DFT results

## HfO2 (space group C2/m), -1.6% biaxial strain in the (100) plane
HSE06@PBE results
calculated smallest direct gap: 7.148 eV
expt.: unstrained HfO2 (monoclinic, P21/c): smallest direct gap 5.61 eV (powder, 300 K, diffuse reflectance)

## TaYO$_{4}$ (space group P-4m2), P = 1.5 GPa
GW (G0W0@PBE) results
calculated smallest direct gap: 4.233 eV
expt.: TaYO4 (C2/c) at ambient pressure: band gap 5.0 eV (transmittance)

## 8H-ZnS (space group P63mc), +4.5% uniaxial strain along [0001]
DFT (PBE) results
calculated smallest direct gap: 1.769 eV
expt.: unstrained ZnS (8H, P63mc): band gap 3.83 eV

## OsMg$_{2}$H$_{6}$ (space group Fm-3m), +3% isotropic strain within the (111) plane
GW (G0W0@PBE) results
calculated smallest direct gap: 4.549 eV

## Sc2YAlO6 (space group P-6m2)
DFT (r2SCAN) results
calculated smallest direct gap: 4.006 eV

## rock-salt YN (space group Fm-3m)
DFT (PBE) results
calculated smallest direct gap: 0.602 eV
expt.: smallest direct gap 1.45 eV (powder, optical absorption edge)

## In$_{2}$Te$_{3}$ (space group Imm2), ε_[001] = +2%, uniaxial
PW91 results
remark: doubtful: the gap is so narrow that the bands may be crossed or inverted
calculated smallest direct gap: 0.151 eV
expt.: unstrained In2Te3 (F-43m): smallest direct gap 1.14 eV (298 K)

## ordered Ca$_{0.5}$Sr$_{0.5}$O (space group P4/mmm)
DFT (LDA) results
calculated smallest direct gap: 0.799 eV

## CdBr$_{2}$, nanosheet, lattice parameters set to CdCl$_{2}$ values
DFT (PBEsol) results
calculated smallest direct gap: 3.296 eV

## SnWO5 (space group I4mm), at 5 GPa
DFT (r2SCAN) results
calculated smallest direct gap: 3.158 eV

## YRbOTe (space group Pmm2)
DFT (PBEsol) results
remark: doubtful: the gap is so narrow that the bands may be crossed or inverted
calculated smallest direct gap: 0.125 eV

## ordered Al$_{0.75}$In$_{0.25}$N (space group Pmmm), lattice parameters set to Sc$_{3}$InN$_{4}$ values
DFT (PBEsol) results
calculated smallest direct gap: 1.424 eV

## ordered In$_{0.5}$Ga$_{0.5}$Se$_{0.75}$Te$_{0.25}$ (space group Cm), +3% (100) biaxial strain, out-of-plane dimension fixed
PBE+D3(BJ) results
calculated smallest direct gap: 0.244 eV

## Pd3Nb2Se8 (space group Pbam)
DFT (r2SCAN) results
calculated smallest direct gap: 0.780 eV

## ScGaS3 (space group P3m1), at 1.5 GPa
DFT (LDA) results
calculated smallest direct gap: 1.179 eV

## In3Se2S, sheet
DFT (r2SCAN) results
calculated smallest direct gap: 2.092 eV

## Cd$_{2}$PI (space group P3m1), -2.4% (0001) biaxial strain, out-of-plane dimension fixed
hybrid DFT (HSE06) results
calculated smallest direct gap: 0.662 eV

## HfZrSnS6 (space group P3m1), -2% biaxial strain in the (0001) plane
HSE06@PBE results
calculated smallest direct gap: 2.368 eV

## ordered Ti$_{0.25}$Zr$_{0.75}$O$_{2}$ (space group Pmm2), lattice parameters set to HfZr$_{3}$O$_{8}$ values
HSE06+D3(BJ) results
calculated smallest direct gap: 4.100 eV

## thortveitite-type Cd$_{2}$As$_{2}$O$_{7}$
hybrid DFT (HSE06) results
calculated smallest direct gap: 4.080 eV

## ordered Cd$_{0.5}$Zn$_{0.5}$S (space group P6$_{3}$mc)
GLLB-SC results
calculated smallest direct gap: 2.521 eV

## FeSb2S4 (space group Pnma)
PBE+rVV10L results
remark: doubtful
calculated smallest direct gap: 0.589 eV

## ordered Ge$_{0.75}$Si$_{0.25}$ (space group P-6m2), ε_[0001] = +2%, uniaxial
PBE0 results
calculated smallest direct gap: 1.599 eV

## Pb5STe4 (space group I4/mmm)
HSE03 results
calculated smallest direct gap: 0.555 eV

## TiZr$_{2}$SiO$_{8}$ (space group Cmmm)
hybrid DFT (HSE06) results
calculated smallest direct gap: 3.250 eV

## rock-salt AgCl (space group Fm-3m), +2% biaxial strain in the (001) plane
PBE+D3(BJ) results
calculated smallest direct gap: 3.000 eV
expt.: unstrained AgCl (Fm-3m): smallest direct gap 5.1 eV (roughly, at an unstated temperature, from the absorption edge)

## ordered In$_{0.75}$Ga$_{0.25}$Te$_{0.5}$Se$_{0.5}$ (space group P3m1)
HSE03 results
calculated smallest direct gap: 0.667 eV

## LaScO3 (space group P3m1), at 12 GPa
GW (G0W0@PBE) results
remark: doubtful: the step to a band edge, which was taken from another method's bands, may not hold here
calculated smallest direct gap: 5.767 eV
expt.: LaScO3 (Pnma) at ambient pressure: band gap 6.0 eV (onset of optical conductivity)

## HgMg$_{5}$O$_{6}$ (space group C2/m)
PBE0@PBE results
calculated smallest direct gap: 4.185 eV

## AlSc$_{2}$YN$_{4}$ (space group P2/m), ε_[010] = -3%, uniaxial
DFT (PBEsol) results
remark: doubtful: the gap is so narrow that the bands may be crossed or inverted
calculated smallest direct gap: 0.095 eV

## LuY$_{3}$O$_{6}$ (space group R3)
DFT (PBEsol) results
calculated smallest direct gap: 4.345 eV

## beta-Ge$_{3}$N$_{4}$
LAK results
calculated smallest direct gap: 2.715 eV